Simulation summary

r²SCAN+rVV10 with HSE06 band edges gives AgAlTe₂(110) [I4̄2d] with a MgF₂(100) [P4₂/mnm] overlayer a valence-band edge of the film above that of the substrate of -6.01 eV and a conduction-band edge of the film above that of the substrate of 1.66 eV. r²SCAN+rVV10 predicts that Ta₂Se₃(101̄) [P2₁/m] on a Ba₃MgNb₂O₉(112̄0) [P3̄m1] substrate has a shortest interfacial contact distance of 1.94 angstrom and an interfacial dipole shift of 1.27 eV. r²SCAN+rVV10 with HSE06 band edges predicts that CdCl₂(0001) [R3̄m] with a CdBr₂(0001) [P6₃mc] [4H polytype] overlayer has a valence-band edge of the film above that of the substrate of 1.04 eV and a conduction-band edge of the film above that of the substrate of 0.0618 eV. Measurements on CuAl2 (I4/mcm) find a volume of 14.96 Å³/atom (diffraction). r²SCAN gives θ-CuAl2 (I4/mcm) an atomic volume of 14 Å³/atom. r²SCAN+rVV10 predicts that W(100) [Im3̄m] on a Nb₃Ge(100) [Pm3̄n] substrate has a work of separation (WoS) of 5.67 J/m2, a shortest interfacial contact distance of 2.73 angstrom and a contact potential across the interface of 0.509 eV. r²SCAN+rVV10 with HSE06 band edges predicts that ScB₂(0001) [P6/mmm] on CdS(0001)A [P6₃mc] (remark: this method failed a lab check: a barrier's change between two metals on one substrate) has an electron injection barrier of -0.00333 eV and a hole injection barrier of 2.19 eV. r²SCAN predicts that the interface between Ba₃Be and a-HfSiO₄ (remark: a learned potential made the glass) has a Φ_m of the separated electrode of 2.31 eV. HSE06 + SOC predicts that the junction between InₓGa₁₋ₓAs (x = 0.9375) and AlₓGa₁₋ₓSb (x = 0.75) grown on In₀.₈₇₅Al₀.₁₂₅As(001) has a conduction-band edge of the second layer above that of the first layer of 1.28 eV, a valence-band edge of the first layer above that of the second layer of -0.374 eV, a computed band gap of the first layer of 0.322 eV and a computed band gap of the second layer of 1.23 eV.